First-principles data

We ran PBEsol on SiO2 (Fd-3m) (+3.6% uniaxial strain along [001], other dimensions held) and found that its elastic strain energy is 12.12 meV/atom and its axial stress under uniaxial loading (tensile positive) is 6.564 GPa.

When ordered CdS₀.₁₂₅Se₀.₁₂₅Te₀.₇₅ (Pmm2, #25) (-1% biaxial strain in the (100) plane) is calculated with Stillinger-Weber (force field), the elastic strain energy is 1.708 meV/atom and the average in-plane stress (σxx + σyy)/2 (tensile > 0) is -0.850 GPa.

We ran LDA on 4H-Ge (+2.25% shear strain between [1-100] and [0001]) and found that its lowest ω_opt(Γ) (< 0 if imaginary) is 49.88 cm-1.

We ran HSEsol on a two-dimensional crystal of ordered Sn₀.₅Ge₀.₅S₀.₅Se₀.₅ (+1% biaxial strain in its plane) and found that its calculated minimum direct band gap is 1.655 eV.

When gamma-Si₃N₄ is calculated with PBEsol, the lowest ω_opt(Γ) (< 0 if imaginary) is 309.4 cm-1 and the one-third of the trace of the high-frequency dielectric tensor is 5.300. In the lab, Si3N4 (amorphous) shows an electronic permittivity of 3.8.

We ran PBE+D3(BJ) on WNb₃S₈ (P6̄m2, #187) (-1% biaxial strain in the (0001) plane) and found that its average volume per atom is 18.0 Å³/atom.

When HfZr₂O₆ (I4/mmm, #139) is calculated with PET-OMAD-S (machine-learned potential), the average volume per atom is 10.7 Å³/atom.

We ran rVV10 on WSTe (R3m) and found that its formation energy is -0.37 eV per atom.

When MnFePtNi5 (Pmm2) is calculated with PBE, the magnetic moment per atom is 1.21 μB per atom.

We ran r²SCAN on hexagonal GeSb₄Te₇ (P3̄m1, #164) (-2% biaxial strain in the (0001) plane) (remark: doubtful: the gap is so narrow that the bands may be crossed or inverted) and found that its calculated minimum direct band gap is 0.124 eV.

We ran SevenNet-0 (machine-learned potential) on Pb₂ZrNbO₆ (P4/mmm, #123) (-1% biaxial strain in the (001) plane) and found that its elastic strain energy is 2.966 meV/atom and its average in-plane stress (σxx + σyy)/2 (tensile > 0) is -3.363 GPa.

When a two-dimensional crystal of ZrMoS₄ is calculated with PBE, the formation energy is -1.04 eV per atom.

When MgCdSn2O6 (R3) (at 16 GPa) is calculated with PBE, the cell length a is 5.334 angstrom, the cell length c is 13.85 angstrom, the crystallographic density Dx is 6.864 g/cc, the average distance from each atom to its closest neighbor is 2.032 angstrom, the minimum distance from Cd to its nearest neighbors is 2.159 angstrom and the longest Cd–neighbour distance in the first coordination sphere is 2.457 angstrom.

We ran GW (G₀W₀@PBE) on ordered Mg₀.₂₅Zn₀.₇₅O (I4̄2m, #121) and found that its calculated energy gap is 2.68 eV. Experiment gives Mg0.25Zn0.75O (alloy, P63mc) a band gap of 3.83 eV (film, optical absorption).

We ran PBE+D3(BJ) on ordered MgBr₁.₅I₀.₅ (P3m1, #156) (+3% uniaxial strain along [11-20]) and found that its ⟨ε⊥⟩ is -0.727 %.

When GaIn₂As₃ (Cmcm, #63) is calculated with PET-OMat-S (machine-learned potential) (remark: doubtful: it relaxed to a cell whose proportions differ from the given one's by over 8%), the average volume per atom is 26.7 Å³/atom.

We ran PBEsol on TaNb₂C₃ (R32, #155) (+1.5% uniaxial strain along [0001]) and found that its average volume per atom is 11.4 Å³/atom.

We ran PBEsol on Li₄CaMgSi₂ (R3m, #160) (+2% biaxial strain in the (0001) plane) and found that its average volume per atom is 17.7 Å³/atom.

When Ti5HfCN5 (Cm) (+0.5% uniaxial strain along [100]) is calculated with PBE, the longest Hf–neighbour distance in the first coordination sphere is 2.220 angstrom and the ⟨ε⊥⟩ is -0.092 %.

When Ga₂AlN₃ (P3m1, #156) (P3m1 order with 17% unlike pairs) is calculated with PBEsol, the crystallographic density Dx is 5.215 g/cc, the average distance from each atom to its closest neighbor is 1.920 angstrom, the cell length a is 3.158 angstrom and the cell length c is 15.37 angstrom.

We ran GW (G₀W₀@PBE) on Li₄CaSe₂I₂ (P4/mmm, #123) (on the lattice of Li4SrSe2I2) and found that its calculated energy gap is 4.62 eV.

We ran PBE on SnSi2O6 (C2) (on the lattice of TiSi2O6) and found that its calculated minimum direct band gap is 3.416 eV.

When SnGe5 (C2/m) is calculated with PBE, the minimum distance from Sn to its nearest neighbors is 2.645 angstrom and the longest Sn–neighbour distance in the first coordination sphere is 2.681 angstrom.

When NaLaRu2O6 (P4/mmm) is calculated with MS2, the N(E) within ~0.2 eV of EF is 0.417 states/eV per atom, the spin polarization around the Fermi energy is -9.16 % and the max. atomic spin moment ms is 1.265 μB.